DFT results

spinel CoNi2S4, -2.4% isotropic strain within the (001) plane
functional: r2SCAN meta-GGA
volume: 14.0 Å³ per atom

vacancy-ordered double perovskite Cs2SnCl6 [Fm-3m], -1% biaxial strain in the (110) plane
functional: DFT (PBE)
volume: 34.2 Å³ per atom
experimental value: unstrained Cs2SnCl6 (Fm-3m): volume 30.78 Å³/atom (diffraction)

Rh
functional: rSCAN
volume: 13.7 Å³ per atom
experimental value: volume 13.75 Å³/atom (diffraction)

In2O [Pn-3m, #224], at a pressure of 2 GPa
functional: PET-OMat-S (machine-learned potential)
volume: 21.9 Å³ per atom

InAlPAs [R3m], +1% biaxial strain in the (0001) plane
functional: DFT (PBEsol)
volume: 24.4 Å³ per atom

RuNiTi2 [P4/mmm]
functional: DFT (PBE)
volume: 14.1 Å³ per atom

TiRu2Al [P4/mmm, #123], +3% strain applied along the [001] axis
functional: DFT (PBE)
volume: 14.4 Å³ per atom

BaCu2SnSe4 [Ama2, #40], -1.6% isotropic strain within the (100) plane
functional: PET-OMAD-S (machine-learned potential)
volume: 25.2 Å³ per atom
experimental value: unstrained BaCu2SnSe4 (Ama2): volume 26.37 Å³/atom (298 K, diffraction)